DFT results

* Co₄Ta₇B₇Te₂ (No. 8): r²SCAN+rVV10 formation energy -0.57 eV per atom
* Cu7Mn2O8 (P-1): r2SCAN meta-GGA formation energy -1.00 eV per atom
* HgSi₂H₆ (No. 58): r²SCAN+D4 formation energy 0.06 eV per atom
* PtLa₂Ge₆ (No. 65): r2SCAN meta-GGA volume 22.6 Å3/atom
* Ca₂Cu(AsO₄)₂·2H₂O (No. 14): r2SCAN meta-GGA (remark: the magnetic order is undecided) total magnetic moment per atom 0.05 μ_B/atom
* SrS·2H₂O (No. 99): r2SCAN meta-GGA total magnetic moment per atom 0.00 μ_B/atom
* Hf₅Ge₃O₁₆ (No. 144): HSE06 hybrid DFT formation energy -2.86 eV per atom
* GaZnIr₄Mn₂ (No. 166), double counting: fixed, kelvin: 600: PBEsol+DMFT at 600 K with a fixed double counting DMFT magnetic-ion character of the band-edge states (lesser of the two edge values, 0 if there is no gap or a broad band defines it) 0.0 %
* PtRe₃Hf₉Si (No. 194), element: Si: PET-MAD, harmonic, on a structure that the potential relaxed and DFT didn't MLIP-predicted per-axis RMS thermal displacement of Si atoms at 298 K 0.068 Å
* CoGe (cobalt monogermanide) (No. 62), no spin: r2SCAN meta-GGA calculated E_gap 0.00 eV; vs experiment: CoGe (P213): band gap = 0 eV (metallic, no gap)
* La2MgGa2 (P4/mbm): r2SCAN meta-GGA formation energy -0.55 eV per atom
* SnV₃N (No. 167): r2SCAN meta-GGA formation energy -0.61 eV per atom
* ilmenite-type sodium manganese trichloride: DFT (PBE) D_calc 2.55 g/cm³, formation energy with respect to competing phases 13 meV/atom, cohesive energy 3.26 eV per atom; vs experiment: density = 2.62 g/cm³ (ilmenite type, 293 K, immersion in toluene)
* Ga₅CoPu (No. 123): r2SCAN meta-GGA largest atom-resolved magnetic moment 4.90 Bohr magnetons, magnetisation μ0M 0.00 T, absolute spin polarisation at the Fermi level 0.0 %, energy of the lowest non-ferromagnetic order relative to the ferromagnetic state -83 meV per magnetic atom
* Cu₃N₂I₃ (No. 51): r2SCAN meta-GGA total magnetic moment per atom 0.00 μ_B/atom
* Be3SiO5 (Cmc21): r2SCAN meta-GGA total magnetic moment per atom 0.00 μ_B/atom